With GAM, we obtain for Co₄Pt₃ (space group Imm2) a magnetic moment of 1.25 Bohr magnetons per atom.

Calculations on Ge13SiC2 (space group Cm) (-3% uniaxial strain along [001]) with PET-MAD-S 1.6+D3(BJ) (machine-learned potential) yield a mean atomic volume of 19.0 Å3/atom.

With PBE0-1/3, we obtain for GdF₃ (gadolinium fluoride) (space group P6₃/mmc) a maximum local spin moment of 6.855 Bohr magnetons.

Calculations on Ca₄Ti₃O₁₀ (space group I4/mmm) with SCAN0 yield a calculated VBM–CBM gap of 4.51 eV.

With LDA, we obtain for Y₂ScTiO₆ (space group R3̄) (remark: doubtful: it includes the strain energy of another functional's geometry) a formation enthalpy of -3.68 eV/atom.

Calculations on Fe₅Co₄Pt (space group P4/mmm) with MACE-MPA-0 (machine-learned potential) yield a formation enthalpy of -0.06 eV/atom.

Calculations on Y2Ru2O7 (space group Fd-3m) (-3% biaxial strain in the (001) plane, other dimensions held) with r2SCAN yield a magnetic moment of 0.36 Bohr magnetons per atom.

With optB86b-vdW, we obtain for 3R-indium monoselenide (remark: doubtful: it includes the strain energy of another functional's geometry) an energy relative to the P63/mmc phase of -1.38 meV per atom.

With r2SCAN+SOC, we obtain for Hf₂Cu₂PbSiAs₂ (space group P4̄m2) a formation enthalpy of -0.34 eV/atom.

Calculations on CdSnSTe (space group R3m) with PET-OMat-S (machine-learned potential) yield a shear sound speed (polycrystalline) of 1.393 km/s and a θD^el of 155.8 K.

With r2SCAN, we obtain for BeAg₂GeS₄ (space group I4̄2m) (lattice parameters set to BeAg₂SnS₄ values) a mean NN distance of 2.311 Å and a mean bond length between the Ge site and its 4 nearest neighbours of 2.277 Å.

Calculations on ScPt₂Zn (space group P4/mmm) with r2SCAN (remark: doubtful) yield a mean magnitude of the group velocity on the Fermi surface of 7.896 10⁵ m/s.

Calculations on K₄NaLiB₂P₄ (space group Cm) with HSE06 yield a calculated VBM–CBM gap of 2.52 eV.

Calculations on Nb₃Ru₄In (space group R3̄m) ((0001)-plane biaxial strain: -0.75%) with r2SCAN yield a unit cell dimension a of 4.438 Å, a c lattice constant of 22.17 Å, a ρ of 10.51 g/cm3, a mean NN distance of 2.700 Å, a shortest center-to-vertex distance in the Nb coordination polyhedron of 2.686 Å and a distance from Nb to its farthest first-shell neighbor of 3.169 Å.

With HSE06, we obtain for In₄Sn₄Bi₃Sb (space group P4̄3m) (remark: doubtful) a density of states within about 0.4 eV of the Fermi energy of 0.227 states/eV per atom.

With r2SCAN, we obtain for MgLu₃Rh₃Cu₂ (space group Amm2) a distance from Rh to its farthest first-shell neighbor of 2.885 Å.

With PBEsol, we obtain for In₃AlSbP₂As (space group Ima2) ((001)-plane biaxial strain: -2%) a calculated VBM–CBM gap of 0.00 eV.

With r2SCAN, we obtain for vacancy-ordered double perovskite Rb2PtCl6 (space group Fm-3m) (+0.5% biaxial strain in the (001) plane) (remark: doubtful) an average electron effective mass of 0.76 m_0.

With PBEsol, we obtain for Co₂Pt₃ (space group C2/m) a mean bond length between the Pt site and its 12 nearest neighbours of 2.675 Å.

With PET-OMat-S+D3(BJ) (machine-learned potential), we obtain for wurtzite indium phosphide (remark: without LO-TO splitting) a highest Γ-point phonon frequency of 327 cm-1. In experiments on InP (zincblende, F-43m), the highest zone-centre phonon is 308.2 cm⁻¹ (4.2 K, quoted from earlier work).

Calculations on C₁₆H₄Cl₄N₄ (space group P1̄) with r2SCAN+D3(BJ)-ATM (remark: doubtful) yield an average electron effective mass of 4.59 m_0.

Calculations on Pr2O2Se (space group P-3m1) with WC yield a magnetic moment of 0.80 Bohr magnetons per atom.

Calculations on OsO2F4 (space group P61) (+1.5% biaxial strain in the (0001) plane, other dimensions held) with LDA yield a calculated VBM–CBM gap of 1.91 eV.

With HSE06, we obtain for Cd2SnMgO4 (space group Imm2) a calculated VBM–CBM gap of 1.05 eV.

With r2SCAN, we obtain for Ba₂CdSeO₆ (space group Fm3̄m) (lattice parameters set to Ba₂MgSeO₆ values) a mean NN distance of 2.037 Å and a mean bond length between the Cd site and its 6 nearest neighbours of 2.191 Å.

Calculations on U₂NiZnSn₂ (space group P6̄m2) with PBEsol yield a mean atomic volume of 19.2 Å3/atom.

Calculations on Sr3SiO (space group Pnma) (+2.4% biaxial strain in the (001) plane) with r2SCAN yield an average electron effective mass of 0.22 m_0.

With r2SCAN, we obtain for Ta₅Mn₄Fe (space group P4/mmm) a density of states within about 0.2 eV of the Fermi energy of 0.369 states/eV per atom, a spin polarisation of the electronic states near the Fermi level of 48.47 %, an arithmetic mean of the Voigt and Reuss shear moduli of 116.3 GPa, an isotropic Young's modulus in the Voigt–Reuss–Hill (VRH) scheme of 301.4 GPa, an elastic modulus C11 of 467.7 GPa and an elastic modulus C12 of 132.1 GPa.

With SevenNet-0 (machine-learned potential), we obtain for TiVPt₁₄ (space group Imm2) a formation enthalpy of -0.34 eV/atom.

With PBEsol, we obtain for Sr₅La (space group P4/mmm) a density of states within about 0.2 eV of the Fermi energy of 1.390 states/eV per atom, an arithmetic mean of the Voigt and Reuss shear moduli of 7.71 GPa, an isotropic Young's modulus in the Voigt–Reuss–Hill (VRH) scheme of 19.65 GPa, an elastic modulus C11 of 29.05 GPa, an elastic modulus C12 of 1.34 GPa and an elastic modulus C13 of 12.71 GPa.

Calculations on La₄CoPdN₄ (space group Cmmm) with LDA yield a density of states within about 0.2 eV of the Fermi energy of 0.482 states/eV per atom, a spin polarisation of the electronic states near the Fermi level of -68.37 % and a maximum local spin moment of 1.181 Bohr magnetons.

Calculations on post-perovskite magnesium metagermanate (space group Cmcm) with optB88-vdW yield an average electron effective mass of 0.29 m_0.